r²SCAN predicts that tetragonal Pd3Pt4Si (I4/mmm, tetragonal) has a formation energy of -0.23 eV per atom. PBEsol gives MoP2 (P-6m2) a theoretical band gap of 0.00 eV. In the lab, MoP2 (orthorhombic Cmc21) shows a band gap of 0 eV (metallic, no gap).